First-principles data

AgNiI4 (C2) / DFT (PBEsol) / density: 5.550 g/cm³ / mean distance to the nearest neighbour: 2.511 Å / lattice constant a: 8.529 Å / lattice constant b: 10.97 Å / lattice constant c: 6.015 Å / β of the conventional cell: 134.2 °
hexagonal NiAuAg3In (P-6m2, no. 187) / r2SCAN meta-GGA / density: 11.30 g/cm³ / mean distance to the nearest neighbour: 2.685 Å / lattice constant a: 4.600 Å / lattice constant c: 5.569 Å / mean distance from the Ag site to its first shell of neighbours: 2.941 Å
tetragonal GdMnRuSi2 (I-4m2, no. 119) / DFT (PBEsol) / density: 7.678 g/cm³ / mean distance to the nearest neighbour: 2.513 Å / lattice constant a: 3.963 Å / lattice constant c: 10.17 Å / mean distance from the Si site to its 5 nearest neighbours: 2.394 Å
tetragonal Nb2TiMo (P4/mmm, no. 123) / r2SCAN meta-GGA / density: 7.998 g/cm³ / mean distance to the nearest neighbour: 2.787 Å / lattice constant a: 3.213 Å / lattice constant c: 6.627 Å / mean distance from the Ti site to its 8 nearest neighbours: 2.865 Å
rhombohedral Ag3Sn4 (R-3m, no. 166) / DFT (PBEsol) / density: 8.528 g/cm³ / mean distance to the nearest neighbour: 2.910 Å / lattice constant a: 3.283 Å / lattice constant c: 49.98 Å / mean distance from the Sn site to its 12 nearest neighbours: 3.219 Å
orthorhombic In2AsSb (Ima2, no. 46) / r2SCAN meta-GGA / density: 5.561 g/cm³ / mean distance to the nearest neighbour: 2.702 Å / lattice constant a: 8.961 Å / lattice constant b: 8.967 Å / lattice constant c: 12.67 Å
AgCuZnSnSe4 (P1) / HSE06 hybrid DFT / density: 5.579 g/cm³ / mean distance to the nearest neighbour: 2.491 Å / lattice constant a: 7.086 Å / lattice constant b: 7.100 Å / lattice constant c: 13.21 Å
tetragonal CdInAlSe4 (I-4, no. 82) / HSE06 hybrid DFT / density: 4.800 g/cm³ / mean distance to the nearest neighbour: 2.464 Å / lattice constant a: 6.004 Å / lattice constant c: 10.94 Å / mean distance from the Cd site to its 4 nearest neighbours: 2.666 Å
Rb2SeCl4Br2 (I4/mmm) / HSE06 hybrid DFT / density: 3.245 g/cm³ / mean distance to the nearest neighbour: 2.719 Å / lattice constant a: 7.386 Å / lattice constant c: 10.35 Å / mean distance from the Se site to its 6 nearest neighbours: 2.452 Å
trigonal CdZn2Se3 (P3m1, no. 156) / DFT (PBEsol) / density: 5.466 g/cm³ / mean distance to the nearest neighbour: 2.471 Å / lattice constant a: 4.084 Å / lattice constant c: 10.10 Å / mean distance from the Se site to its 4 nearest neighbours: 2.512 Å
cubic Li6PO5Br (F-43m, no. 216), (001) biaxial strain, ε = +0.5% / HSE06 hybrid DFT / density: 2.709 g/cm³ / mean distance to the nearest neighbour: 1.856 Å / shortest distance from Li to its first shell of neighbours: 1.926 Å / longest distance from Li to its first shell of neighbours: 1.968 Å / strain normal to the (001) plane: -0.368 %
tetragonal LaEuMn2O6 (P4/mmm, no. 123) / DFT (PBEsol) / density: 7.420 g/cm³ / mean distance to the nearest neighbour: 2.061 Å / lattice constant a: 3.816 Å / lattice constant c: 7.635 Å / mean distance from the Mn site to its 6 nearest neighbours: 1.909 Å
hexagonal InCuSc2O4 (P-6m2, no. 187) / r2SCAN meta-GGA / density: 5.054 g/cm³ / mean distance to the nearest neighbour: 2.028 Å / lattice constant a: 3.194 Å / lattice constant c: 12.36 Å / mean distance from the Sc site to its 6 nearest neighbours: 2.120 Å
Ag4CaBi2 (C2/m) / DFT (PBEsol) / density: 9.458 g/cm³ / mean distance to the nearest neighbour: 2.903 Å / lattice constant a: 8.531 Å / lattice constant b: 4.608 Å / lattice constant c: 8.188 Å / β of the conventional cell: 104.0 °
tetragonal Ti4AlN4 (I4/m, no. 87) / r2SCAN meta-GGA / density: 4.930 g/cm³ / mean distance to the nearest neighbour: 2.027 Å / lattice constant a: 6.632 Å / lattice constant c: 4.204 Å / mean distance from the Al site to its 4 nearest neighbours: 2.023 Å
Be2Si2P3As (Fmm2), P1 order with 67% unlike pairs / HSE06 hybrid DFT / density: 2.952 g/cm³ / mean distance to the nearest neighbour: 2.189 Å
monoclinic SbAlBr6 (C2/m, no. 12) / HSE06+D3 / density: 3.505 g/cm³ / mean distance to the nearest neighbour: 2.371 Å / lattice constant a: 15.04 Å / lattice constant b: 12.44 Å / lattice constant c: 6.894 Å / β of the conventional cell: 112.6 °
tetragonal VRh (P4/mmm, no. 123) / DFT (PBEsol) / density: 9.691 g/cm³ / mean distance to the nearest neighbour: 2.630 Å / lattice constant a: 2.698 Å / lattice constant c: 3.621 Å / mean distance from the Rh site to its 12 nearest neighbours: 2.653 Å; vs lab value: a = 2.749, c = 3.595 Å (diffraction)
triclinic Cd4Se2STe (P1, no. 1), P1-ordered, unlike-pair fraction 80% / r2SCAN meta-GGA / density: 5.400 g/cm³ / mean distance to the nearest neighbour: 2.624 Å / lattice constant a: 8.366 Å / lattice constant b: 8.368 Å / lattice constant c: 8.734 Å
Na4TaNb3N8 (P-4) / r2SCAN meta-GGA / density: 4.425 g/cm³ / mean distance to the nearest neighbour: 2.074 Å / lattice constant a: 5.329 Å / lattice constant c: 8.768 Å / mean distance from the Na site to its 4 nearest neighbours: 2.478 Å
tetragonal Mo3Ru4Ti (I4/mmm, no. 139) / r2SCAN meta-GGA / density: 10.46 g/cm³ / mean distance to the nearest neighbour: 2.641 Å / lattice constant a: 4.119 Å / lattice constant c: 13.85 Å / mean distance from the Mo site to its first shell of neighbours: 2.847 Å
monoclinic MnAu4 (C2/m, no. 12) / DFT (PBEsol) (remark: not the ground state) / density: 17.03 g/cm³ / mean distance to the nearest neighbour: 2.813 Å / lattice constant a: 9.075 Å / lattice constant b: 3.964 Å / lattice constant c: 6.433 Å / β of the conventional cell: 134.8 °; vs lab value: MnAu4 (ordered tetragonal, I4/m): density 16.7 g/cm³
rhombohedral Mg5Hg2Se7 (R3m, no. 160) / HSE06 hybrid DFT / density: 4.692 g/cm³ / mean distance to the nearest neighbour: 2.589 Å / lattice constant a: 4.261 Å / lattice constant c: 72.64 Å / mean distance from the Mg site to its 4 nearest neighbours: 2.585 Å
hexagonal CTe2 (P63/mmc, no. 194) / r²SCAN+rVV10 / density: 7.119 g/cm³ / mean distance to the nearest neighbour: 2.510 Å / lattice constant a: 3.291 Å / lattice constant c: 13.29 Å / shortest distance from Te to another atom: 2.510 Å
trigonal Cd6Ni2Pt (P-3m1, no. 164) / DFT (PBEsol) / density: 10.72 g/cm³ / mean distance to the nearest neighbour: 2.732 Å / lattice constant a: 4.549 Å / lattice constant c: 8.529 Å / mean distance from the Ni site to its 14 nearest neighbours: 2.981 Å
cubic RuAuP (F-43m, no. 216) / r2SCAN meta-GGA / density: 11.81 g/cm³ / mean distance to the nearest neighbour: 2.467 Å / lattice constant a: 5.698 Å / mean distance from the Au site to its 4 nearest neighbours: 2.467 Å
trigonal CdSnCl6 (P312, no. 149) / DFT (PBEsol) / density: 3.801 g/cm³ / mean distance to the nearest neighbour: 2.482 Å / lattice constant a: 6.222 Å / lattice constant c: 5.783 Å / mean distance from the Cd site to its 6 nearest neighbours: 2.637 Å
monoclinic Pd5Ni (C2/m, no. 12) / DFT (PBEsol) / density: 11.68 g/cm³ / mean distance to the nearest neighbour: 2.684 Å / lattice constant a: 4.685 Å / lattice constant b: 8.128 Å / lattice constant c: 4.674 Å / β of the conventional cell: 109.3 °
LaCu (P63/mmc) / DFT (PBEsol) / density: 6.994 g/cm³ / mean distance to the nearest neighbour: 2.748 Å / lattice constant a: 4.312 Å / lattice constant c: 11.94 Å / mean distance from the La site to its 6 nearest neighbours: 3.006 Å
AgAu3Ga4O8 (R-3m) / HSE06 hybrid DFT / density: 9.523 g/cm³ / mean distance to the nearest neighbour: 2.007 Å / lattice constant a: 6.017 Å / lattice constant c: 18.45 Å / mean distance from the Ga site to its 6 nearest neighbours: 1.999 Å
orthorhombic Sr2Pb2SiGe (Imma, no. 74) / DFT (PBEsol) / density: 6.489 g/cm³ / mean distance to the nearest neighbour: 3.114 Å / lattice constant a: 6.679 Å / lattice constant b: 6.682 Å / lattice constant c: 15.83 Å / mean distance from the Pb site to its 4 nearest neighbours: 3.092 Å
hexagonal Eu2Zn2GeSn (P-6m2, no. 187) / DFT (PBEsol) / density: 7.638 g/cm³ / mean distance to the nearest neighbour: 2.789 Å / lattice constant a: 4.478 Å / lattice constant c: 7.839 Å / mean distance from the Eu site to its 12 nearest neighbours: 3.245 Å